{"formula": "OSZn2", "sg": "I-42d, no. 122", "xc": "r²SCAN", "ΔH_f [eV per atom]": -1.26}
{"formula": "MgSe2Te3Zn4", "sg": "R3m, no. 160", "case": "+1% uniaxial deformation along [11-20]", "xc": "PBEsol", "reciprocal of the direction-averaged inverse hole effective mass [m0]": 0.231, "strain energy per atom [meV/atom]": 0.440, "longitudinal stress in uniaxial tension (+) or compression (−) [GPa]": 0.587}
{"formula": "MoRu2Si3Zr3", "sg": "Amm2, no. 38", "case": "-1% uniaxial deformation along [001]", "xc": "r²SCAN", "longest Si bond length in the first coordination shell [Å]": 2.822, "mean transverse strain ε_trans [%]": 0.306}
{"formula": "As4Be2GeSi", "sg": "I-4, no. 82", "xc": "r²SCANh", "computed energy gap [eV]": 1.32}
{"formula": "MnNi2Sb", "sg": "Pm-3m, no. 221", "case": "(001) in-plane biaxial strain of -2.4%", "lab value": "unstrained MnNi2Sb (Fm-3m): volume = 13.50 Å³/atom (diffraction)", "xc": "MACE-MPA-0 (machine-learned potential)", "volume [Å^3/atom]": 14.4}
{"formula": "NiPdPt2Zr4", "sg": "Pm, no. 6", "case": "(001) in-plane biaxial strain of -0.8%", "xc": "HSE06", "DOS within ~0.2 eV of E_F [states/eV per atom]": 0.524, "strain energy per atom [meV/atom]": 1.167, "mean in-plane stress σ_∥ (positive = tensile) [GPa]": -1.348}
{"formula": "AgAl8Ga4La2Pt", "sg": "I4/mmm, no. 139", "xc": "r²SCAN", "bulk modulus B [GPa]": 92}
{"formula": "SrAuBi", "sg": "P4/nmm", "xc": "LDA", "remark": "doubtful: it includes the strain energy of another functional's geometry", "relative energy vs. the P-6m2 polymorph [meV/atom]": 31.65}
{"formula": "CaO4SrTi", "sg": "Cmcm, no. 63", "xc": "MACE-MPA-0 (machine-learned potential)", "softest optical mode frequency at q = 0 (negative if unstable) [1/cm]": -118.5}
{"formula": "Sr3Lu4O9", "sg": "R3", "xc": "optB88-vdW", "remark": "doubtful: it includes the strain energy of another functional's geometry", "ΔH_f [eV per atom]": -3.70}
{"formula": "GeO", "sg": "P6_3mc, no. 186", "xc": "rev-vdW-DF2", "volume [Å^3/atom]": 16.2}
{"formula": "orthorhombic BaSi2", "case": "(010) in-plane biaxial strain of +1.5%", "lab value": "unstrained BaSi2 (Pnma): band gap = 1.3 eV", "xc": "HSE06", "computed energy gap [eV]": 1.43}
{"formula": "La5Si4", "sg": "C2/m, no. 12", "xc": "HISS", "DOS within ~0.2 eV of E_F [states/eV per atom]": 0.562}
{"formula": "O8RhSSe", "sg": "Cm, no. 8", "case": "P = 8 GPa", "xc": "r²SCAN+D3(BJ)", "largest on-site spin moment [Bohr magnetons]": 0.564}
{"formula": "Ba2PdPtSi4", "sg": "Amm2, no. 38", "xc": "PBEsol", "volume [Å^3/atom]": 21.6}
{"formula": "VW3", "sg": "Immm", "xc": "r²SCAN", "DOS within ~0.2 eV of E_F [states/eV per atom]": 0.376, "average band velocity magnitude at E_F [10⁵ m/s]": 7.175}